Er4FeGa12 (Im-3m): calculated and measured properties

Lattice constant a: calculated: PBE 8.553 Å | experiment: 8.472 Å
Volume: calculated: PBE 18.4 Å³/atom | experiment: 17.88 Å³/atom (298 K, diffraction)